Simulation summary

monoclinic Cu2GeS3 was studied in B3LYP, where its calculated band gap equals 1.2 eV. Measurements on Cu2GeS3 (Cc) find a band gap of 1.59 eV (exciton photoluminescence).
A (0001) slab of α-quartz GeO2 (P3_221) (19.0 Å slab) was studied in PBEsol, where its calculated band gap equals 3.4 eV. In the lab, bulk GeO2 (hexagonal, quartz type, P3121) shows a band gap of 6.6 eV.